* CrMgP$_2$O$_7$ (C2): r2SCAN highest spin magnetic moment among all atomic sites 3.382 μB
* intermetallic CaMn$_2$Bi$_2$ (P$\bar{3}$m1): r2SCAN highest spin magnetic moment among all atomic sites 4.448 μB [measured: ordered moment = 3.85 μB (for Mn, at 5 K, by neutron diffraction, on a powder)]
* lead iron tantalum oxide (Pb$_2$FeTaO$_6$) (I4/m): r²SCAN+rVV10 (remark: not the ground state) highest spin magnetic moment among all atomic sites 4.089 μB [measured: Pb2FeTaO6 (alloy, R3m): ordered moment = 3.08 μB (for Fe, 10 K, neutron powder diffraction)]
* Co$_3$C$_2$Se$_2$O$_{10}$ (C2/m): r2SCAN highest spin magnetic moment among all atomic sites 2.650 μB
* (100)-oriented FeAsO$_4$ surface (Pmn2$_1$), 11.6 Å thick film: TASK (remark: not the ground state) highest spin magnetic moment among all atomic sites 4.277 μB
* intermetallic Pt$_4$Ag, (101) slab, t$_{film}$ ≈ 10 Å, surface ∥ parent {531}_cubic, outermost Pt → Rh: PBEsol (remark: doubtful) highest spin magnetic moment among all atomic sites 0.131 μB
* double perovskite MoLa$_2$LiO$_6$: HSE06 highest spin magnetic moment among all atomic sites 0.562 μB
* lanthanum nickel zinc oxide (La$_2$NiZnO$_6$) (C2/m), neutral V$_{La}$, 40-atom supercell: LDA highest spin magnetic moment among all atomic sites 0.290 μB
* Al$_{15}$SiP$_{12}$As$_4$ (Imm2): LAK (remark: doubtful) highest spin magnetic moment among all atomic sites 0.063 μB
* Y2NiF8 (C2/m), (001) surface, 8.6 Å film: PBEsol+U highest spin magnetic moment among all atomic sites 1.783 μB
* (100)-oriented intermetallic MnAu$_2$Ag surface (I$\bar{4}$m2), 4.0 Å thick film: r2SCAN highest spin magnetic moment among all atomic sites 4.518 μB
* cesium gadolinium telluride (CsGdTe$_4$) (P4/nbm), (100) slab, 6.8 Å thick film: PBEsol highest spin magnetic moment among all atomic sites 6.969 μB
* RbGeSbBr6 (P312), neutral Li interstitial, 27-atom cell: MS1 (remark: doubtful: the cell's symmetry or starting geometry may have kept it from a lower structure) highest spin magnetic moment among all atomic sites 0.301 μB
* orthorhombic TiYO$_3$: r²SCAN+D3(BJ)-ATM highest spin magnetic moment among all atomic sites 0.713 μB [measured: ordered moment = 0.753 μB (for Ti, the component along the 7.6 Å axis, at 2 K, by neutron diffraction, on a powder)]
* silver manganese iodide (Ag$_2$MnI$_4$) (P$\bar{4}$2m): r²SCAN+D3(BJ) highest spin magnetic moment among all atomic sites 4.520 μB
* copper nickel tin oxide (Cu$_2$NiSnO$_4$) (P2/m): r2SCAN highest spin magnetic moment among all atomic sites 1.661 μB
* delafossite LaCuO2 (R-3m), Cr substituting for Cu, 1 in 8: r2SCAN (remark: doubtful: differences from other cells or methods may come from unequal k-meshes, smearings or other settings) highest spin magnetic moment among all atomic sites 3.365 μB
* lanthanum copper fluoride (LaCu$_2$F$_6$) (C2/m), (010) slab, 4.1 Å thick film: HSE06 highest spin magnetic moment among all atomic sites 0.435 μB
* potassium sodium chromium hydride (K$_2$NaCrH$_6$) (Fm$\bar{3}$m), (110) slab, 11.4 Å thick film: PBEsol highest spin magnetic moment among all atomic sites 2.871 μB
* Ti2VO5 (C2/c): r2SCAN highest spin magnetic moment among all atomic sites 1.990 μB
* yttrium iridium oxide (YIr$_2$O$_6$), (11$\bar{2}$0) slab, thickness ≈ 10 Å, indices referred to the ordered cell: HSE06 (remark: not the ground state) highest spin magnetic moment among all atomic sites 0.556 μB
* (001)-oriented intermetallic Fe$_4$Pd$_4$Ni surface (I4/mmm), 7.2 Å thick film: HISS highest spin magnetic moment among all atomic sites 3.476 μB
* zirconium iron aluminum silicide (Zr$_3$FeAl$_3$Si$_2$) (P31m), neutral Fe$_{Zr}$, 27-atom supercell: r2SCAN (remark: doubtful) highest spin magnetic moment among all atomic sites 3.041 μB
* (010)-oriented double perovskite CrCa$_2$SbO$_6$ surface, 8.3 Å thick film: WC highest spin magnetic moment among all atomic sites 1.896 μB
* NiFeCs$_2$C$_6$N$_6$ (Fm$\bar{3}$m): LDA highest spin magnetic moment among all atomic sites 1.544 μB
* rubidium manganese iodide (Rb$_2$MnI$_6$) (Fm$\bar{3}$m): mTASK highest spin magnetic moment among all atomic sites 4.030 μB
* (11$\bar{2}$0)-oriented RuPbTeO$_6$ surface (P312), 7.9 Å thick film: HSE06 highest spin magnetic moment among all atomic sites 1.141 μB
* MnGeS$_4$ (C2/m), two-dimensional structure, 1L: HSE06 highest spin magnetic moment among all atomic sites 3.369 μB
* rubidium rhenium chloride (Rb$_2$ReCl$_6$) (Fm$\bar{3}$m), (111) slab, 11.5 Å thick film: r2SCAN (remark: not the ground state) highest spin magnetic moment among all atomic sites 2.060 μB
* calcium gallium oxide (CaGa$_4$O$_7$) (C2/c), Mo$_{Ga}$ (site 2 of 2), 1/16 substitution: r2SCAN (remark: doubtful: two programs disagree under PBEsol) highest spin magnetic moment among all atomic sites 0.643 μB
* cesium cadmium nickel fluoride (Cs$_2$CdNiF$_6$) (Fm$\bar{3}$m): LDA (remark: not the ground state) highest spin magnetic moment among all atomic sites 1.656 μB
* La2FeSnO6 (R-3, no. 148), (11-20) surface, 11.6 Å film: r2SCAN (remark: not the ground state) highest spin magnetic moment among all atomic sites 3.992 μB